Calculated properties

CaZnOS (Cmc2_1) | HSE06 | calculated energy gap: 3.9 eV [lab value: CaZnOS (P63mc): band gap 4.27 eV (powder, diffuse reflectance)]
SmO(OH) (P2_1/m) | r²SCAN (remark: 4f levels left out) | calculated energy gap: 4.5 eV
Ti2CoRh (P4/mmm) | r²SCAN | calculated energy gap: 0.0 eV
SrCaTi2O6 (Pmc2_1) | HSE06 | calculated energy gap: 3.9 eV
CoIrTe4 (P2/m) | HSE06 | calculated energy gap: 0.0 eV
LiClO2 (P4_2/ncm) | HSE06 | calculated energy gap: 4.4 eV
AlSb (P42/mnm) | HSE06 | calculated energy gap: 1.4 eV [lab value: AlSb (F-43m): band gap 1.68 eV (27 K)]
SrGa2I8 (C2/m) | HSE06 | calculated energy gap: 3.3 eV
AcScPuO6 (P-31c) | r2SCAN+U | calculated energy gap: 1.3 eV
K2AcNpTe4 (P2/m) | r2SCAN+rVV10 | calculated energy gap: 1.3 eV
Ba3WN3 (P6_3/m) | r2SCAN+rVV10 | calculated energy gap: 0.0 eV
NaAg2MnCl6 (P1) | HSE06 | calculated energy gap: 0.2 eV
CaBi2O5 (P2_1/c) | HSE06 | calculated energy gap: 2.2 eV
Hf2N2S (P-3m1) | GW (G₀W₀@r2SCAN) | calculated energy gap: 1.9 eV
NaCa2InF8 (Pmmm) | HSE06 | calculated energy gap: 6.2 eV
NH4NaNi3(P2O7)2·2H2O (C2/c) | HSE06 | calculated energy gap: 5.8 eV
KAgAl2Cl8 (R-3) | r2SCAN+rVV10 | calculated energy gap: 4.3 eV
C5H8N10 (P21) | HSE06 | calculated energy gap: 4.6 eV
KAg3HfS4 (P-43m) | HSE06 | calculated energy gap: 2.4 eV
EuNi2As2 (I4/mmm) | HSE06 | calculated energy gap: 0.0 eV
NaBaGaS3 (Pnma) | HSE06 | calculated energy gap: 3.6 eV
Rb4OsN3 (P-1) | HSE06 | calculated energy gap: 1.1 eV
SrLaAgSe3 (Cmcm) | HSE06 | calculated energy gap: 2.3 eV
ZnAl2Te3Se (P1) | r2SCAN+rVV10 | calculated energy gap: 2.0 eV